A two-dimensional crystal of NbSSe (lattice parameters set to MoSSe values) was studied in DFT (LDA) (remark: doubtful), where its vacuum work function equals 5.9 eV.
Ga5Al2P2As5 (R3m) was studied in MACE-MPA-0 (machine-learned potential), where its isotropic shear modulus μ (Hill approximation) equals 37.42 GPa, its Hill-averaged Young's modulus equals 96.42 GPa, its stiffness matrix element C11 equals 133.4 GPa, its stiffness matrix element C12 equals 51.94 GPa, its stiffness matrix element C13 equals 42.92 GPa and its stiffness matrix element C33 equals 141.8 GPa.
Within DFT-PBE, baddeleyite-type NbNO (P21/c) ((001) in-plane biaxial strain of +1.5%) (remark: doubtful) is found to have a mh* (harmonic average over directions) of 1.171 m0.
ordered Mg0.25Zn0.75Se (Cm) was studied in DFT-PBE, where its bulk modulus equals 53 GPa.
Within rVV10, Sn4SOSeTe (Pm) (remark: doubtful: the gap is so narrow that the bands may be inverted) is found to have a mh* (harmonic average over directions) of 0.436 m0.
Within DFT-PBE, MnCo7 (P4/mmm) ((110) in-plane biaxial strain of -1%) is found to have a calculated band gap of 0.0 eV.
Within DFT-PBE, MoZrN2 (P-6m2) (lattice parameters set to HfZrN2 values) is found to have an electronic DOS in a window of about ±0.2 eV centered on the Fermi energy of 0.690 states/eV per atom.
La2MnHfO6 (P4/mmm) (at 3 GPa) was studied in PBE+U, where its electronic DOS in a window of about ±0.2 eV centered on the Fermi energy equals 0.301 states/eV per atom, its degree of spin polarisation around EF equals 20.94 % and its maximum site-projected spin moment equals 4.237 μB.
InGaS2 (P-6m2) was studied in DFT (LDA), where its calculated band gap equals 0.7 eV.
Within DFT-r2SCAN, OsAl2 (I4/mmm) (-1.6% biaxial strain in the (001) plane) is found to have a calculated band gap of 0.5 eV.
VNiSi (F-43m) was studied in DFT-r2SCAN, where its electronic DOS in a window of about ±0.2 eV centered on the Fermi energy equals 1.108 states/eV per atom, its mean magnitude of the group velocity on the Fermi surface equals 1.515 10⁵ m/s, its degree of spin polarisation around EF equals 95.80 %, its isotropic shear modulus μ (Hill approximation) equals 64.07 GPa, its Hill-averaged Young's modulus equals 172.9 GPa and its stiffness matrix element C11 equals 261.9 GPa.
Within PBE+U, Ca4FeWO8 (Cmmm) is found to have a maximum site-projected spin moment of 3.740 μB.
Ta3W3N4 (P4mm) (-1% uniaxial strain along [110]) was studied in DFT-PBEsol, where its calculated band gap equals 0.0 eV.
Within DFT-PBEsol, hcp magnesium metal is found to have an electronic DOS in a window of about ±0.2 eV centered on the Fermi energy of 0.375 states/eV per atom and a mean magnitude of the group velocity on the Fermi surface of 10.37 10⁵ m/s.
Within GW (G₀W₀@PBE), HfPtS4 (P2/m) is found to have a calculated band gap of 1.4 eV.
Within DFT-PBEsol, ScInN2 (P4/mmm) (remark: doubtful) is found to have an average high-frequency dielectric constant of 10.87 and a polarization-averaged long-wavelength refractive index of 3.298.
CrB-type calcium monosilicide (Cmcm) was studied in DFT-PBEsol, where its volume per atom equals 23 Å³ per atom. In the lab, it shows a volume of 24.22 Å³/atom (diffraction).
rhombohedral graphite (carbon) ((0001) in-plane biaxial strain of +1.5%) was studied in rev-vdW-DF2, where its strain perpendicular to the (0001) plane equals 0.285 %.
GeSi6 (R3m) was studied in Tersoff (force field), where its volume per atom equals 20 Å³ per atom.
Pt3Cd4 (C2/m) was studied in optB86b-vdW (remark: doubtful: it includes the strain energy of another functional's geometry), where its formation enthalpy equals -0.2 eV/atom.
Within DFT-PBE, yttrium trifluoride (YF3) (Fm-3m) is found to have a mh* (harmonic average over directions) of 2.498 m0.
Within WC, beta-quartz silicon dioxide ((0001) in-plane biaxial strain of +1.5%) is found to have a calculated lowest direct bandgap of 6.080 eV. As measured, unstrained SiO2 (P42/mnm) has an optical gap of 8.75 eV (single crystal, 290 K, optical absorption threshold).
Within DFT-PBEsol, WTaGeSi3 (P4mm) (under +6.75% shear between [100] and [001]) is found to have a calculated band gap of 0.0 eV.
Within DFT (LDA), SrHfMn2Ga10 (Pmmm) is found to have an electronic DOS in a window of about ±0.4 eV centered on the Fermi energy of 0.602 states/eV per atom.